| Formula | Symmetry | Case | Method | Remark | V/N [Å3/atom] | lab value |
|---|---|---|---|---|---|---|
| CoNiPAs | Pmm2, No. 25 | at 4 GPa | GGA-PBEsol | - | 12.4 | - |
| zinc-blende HgSe | F-43m | - | MACE-MPA-0 (machine-learned potential) | - | 31.1 | volume 28.15 Å³/atom (diffraction) |
| In2Al3As2Sb3 | Cm | - | GGA-PBEsol | - | 28.4 | - |
| Hf3Ge3N8 | R3, No. 146 | - | GGA-PBEsol | - | 13.2 | - |
| In4GaSb5 | R3m, No. 160 | - | PET-OMat-S (machine-learned potential) | - | 35.3 | - |
| Ti2PbC MAX phase | - | -1.5% equibiaxial strain in (0001) | GGA-PBEsol | - | 14.9 | - |
| InScNP | P3m1, No. 156 | - | WC | - | 19.1 | - |
| Hf2Ag | I4/mmm, No. 139 | - | r²SCAN | - | 20.5 | - |
| Al3N2P | P3m1, No. 156 | - | GGA-PBEsol | - | 13.2 | - |
| MgGdFe4 | F-43m, No. 216 | - | PET-OMat-S (machine-learned potential) | not the ground state | 15.0 | - |
| Ni4ZnO5 | Immm | - | SevenNet-0 (machine-learned potential) | - | 9.6 | - |
| Ga2TeSe | P-6m2 | - | PBE+D3(BJ) | - | 27.2 | - |
| ZnCdMg4O6 | Cm, No. 8 | - | GGA-PBE | - | 13.5 | - |
| Na2CoFeO4 | P-3m1, No. 164 | - | SevenNet-0 (machine-learned potential) | - | 10.9 | - |
| ZnSiN2 | P-6m2, No. 187 | - | GGA-PBEsol | - | 11.4 | - |
| rutile GeO2 | P42/mnm | - | PBE+D3 | - | 9.9 | volume 9.23 Å³/atom (diffraction) |
| Rb2PtC2 | P-3m1, No. 164 | - | r²SCAN | - | 26.3 | volume 26.08 Å³/atom (diffraction) |
| AsTe | F-43m, No. 216 | - | GGA-PBEsol | - | 34.7 | - |
| 4H-Ge | P63/mmc | - | GGA-PBE | - | 24.1 | Ge (Fd-3m): volume 22.64 Å³/atom (298 K, diffraction) |
| Li2TiMoO6 | P4/mmm, No. 123 | at 10 GPa | GGA-PBE | - | 10.9 | - |
| MgCd2Zn3O6 | Cm | at 10 GPa | r²SCAN | - | 12.4 | - |
| 3R-WSe2 | - | - | LDA | - | 19.5 | WSe2 (P63/mmc): volume 20.15 Å³/atom (diffraction) |
| CsPb2Cl5 | I4/mcm | - | LDA | - | 27.5 | volume 30.19 Å³/atom (223 K, diffraction) |
| Ta3Nb3CN5 | Cm, No. 8 | - | GGA-PBEsol | - | 10.5 | - |
| TiNi6Al | P4/mmm | - | MACE-MPA-0 (machine-learned potential) | - | 11.6 | - |
| Mn2PI | R-3m | - | PET-OMat-S (machine-learned potential) | - | 18.8 | - |
| AgAlTe2 | Pm, No. 6 | +3% uniaxial deformation along [100] | PET-OMat-S (machine-learned potential) | - | 28.8 | unstrained AgAlTe2 (I-42d): volume 29.31 Å³/atom (diffraction) |
| PdNi7 | P2/m, No. 10 | +3% equibiaxial strain in (001) | MACE-MPA-0 (machine-learned potential) | - | 12.0 | - |
| FeCo2Cu | P4/mmm | - | LDA | - | 10.4 | - |
| Si3C2Ge | P3m1, No. 156 | at 4 GPa | GFN1-xTB (tight binding) | doubtful: it relaxed to a cell whose proportions differ from the given one's by over 8% | 14.1 | - |
| In2PAs | R3m, No. 160 | -2.4% equibiaxial strain in (0001) | GGA-PBE | - | 27.0 | - |
| Ge4SSe3 | Pmm2, No. 25 | at 4.5 GPa | rev-vdW-DF2 | - | 20.2 | - |